Simulation summary

Within PBEsol, trigonal Au6Cs4S5 (P31m) (under 0.5 GPa pressure) is found to have a volume of 31.0 Å³/atom. Experimentally, Au6Cs4S5 (P31m) at ambient pressure has a volume of 32.04 Å³/atom (diffraction).
cubic Au3Cu (Pm-3m) was studied in PBEsol, where its volume equals 15.7 Å³/atom. Experimentally, Au3Cu (Pm-3m) has a volume of 17.07 Å³/atom (diffraction).
tetragonal F4MgZn (I4_1/amd) (under 2.5 GPa pressure) was studied in PET-OMat-S (machine-learned potential), where its volume equals 10.5 Å³/atom.
Within PBEsol, orthorhombic Cd4HgTe5 (Imm2) (uniaxial strain ε = +0.5% along [100]) is found to have a volume of 34.3 Å³/atom.
monoclinic AgAl3Cu2 (P2/m) was studied in PBEsol, where its volume equals 14.2 Å³/atom.
Within PET-OMAD-S (machine-learned potential), rhombohedral B12C2Ti (R-3m) is found to have a volume of 7.6 Å³/atom.
wurtzite CdSe (P63mc) (started as wurtzite) was studied in PBE, where its volume equals 29.6 Å³/atom. When CdSe (P63mc) is measured, the volume is 28.05 Å³/atom (diffraction).
Within PBEsol, orthorhombic CrN2Ta (Pmm2) is found to have a volume of 9.3 Å³/atom.
hexagonal N2ScTa (P6_3/mmc) was studied in PBEsol, where its volume equals 10.6 Å³/atom.
Within MACE-MPA-0 (machine-learned potential), tetragonal Al2IrTa (I-4m2) (uniaxial strain ε = -1.2% along [110]) is found to have a volume of 15.3 Å³/atom.
orthorhombic Al3B8Mg (Pmmm) ((001) plane strained biaxially by +2.4%) was studied in PET-MAD-S 1.6 (machine-learned potential), where its volume equals 8.9 Å³/atom.
Within PET-MAD-S 1.6 (machine-learned potential), tetragonal copper monoxide (CuO) (P4_2/mmc) (uniaxial strain ε = +1% along [110]) is found to have a volume of 10.7 Å³/atom. In the lab, unstrained CuO (C2/c) shows a volume of 9.85 Å³/atom (diffraction).